Simulation summary

Mg2SeS (P4/mmm, #123) by the study of doping limits (r²SCAN+rVV10, against HSE06's band edges) -> p-type dopability limit above the valence band edge 0.28 eV, n-type Fermi-level pinning position below the conduction band edge -0.11 eV
Na2Ti3O7 (sodium trititanate) (P21/m, #11) by r2SCAN -> ΔE_f -3.02 eV atom⁻¹ [expt.: formation enthalpy = -3489.5 kJ/mol, or -3.0138 eV/atom (298 K)]
ZrCu4Al8 (I4/mmm) by r2SCAN -> ρ 4.82 g/cc, cohesive energy E_c 4.02 eV atom⁻¹, density of states at the Fermi energy 0.287 per eV per atom
stolzite (lead tungstate) by r2SCAN -> mean atomic volume 15.1 Å^3/atom [expt.: volume = 14.91 Å³/atom (diffraction)]
ZnTe, doped with 10^19.5 cm⁻³ Li, grown at 1000 °C with anion share 1 by our DFT code (r²SCAN) (remark: in holes, at the solubility limit) -> log10 doping limit (cm⁻³) 20.51
ScHf5As6Se12 (P31m, #157), (0001) surface plane, alternative slab cut by r2SCAN -> specific surface energy 0.07 J/m2
La2O2Te (I4/mmm) by r2SCAN -> ρ 6.47 g/cc, energy relative to competing phases -220 meV atom⁻¹, cohesive energy E_c 6.46 eV atom⁻¹
GeHMe(NMe2)2, 100 °C by PySCF (B3LYP, small basis) -> E_TS on oxide 0.18 eV, reaction energy on the oxide surface -0.56 eV, log₁₀ S (selectivity for oxide) 10.4, log₁₀(fraction of the slower surface coated) -9.96